DFT results

Within r²SCAN, TiV2NbO8 (space group No. 12) is found to have a total magnetic moment per atom of 0.25 Bohr magnetons per atom.

Ga5P3As2 (space group No. 160) was studied in HSEsol, where its computed electronic band gap equals 1.66 eV. As measured, GaAs0.4P0.6 (alloy, F-43m) has a band gap of 2.1 eV (300 K).

Within GGA-PBE, cubic perovskite EuTiO3 is found to have a total magnetic moment per atom of 1.37 Bohr magnetons per atom. When EuTiO3 (perovskite, slightly tetragonal at low temperature, I4/mcm) is measured, the saturation moment per atom is 1.346 μB (powder, SQUID magnetometry).

Within DFT-LDA, GeC5 (space group P3m1) (+2.4% biaxial strain in the (0001) plane, other dimensions held) is found to have a hole conductivity effective mass (directional harmonic mean) of 0.450 m_e, a strain energy of 19.90 meV atom⁻¹ and a direction-averaged in-plane stress σ_ip (positive for tension) of 17.03 GPa.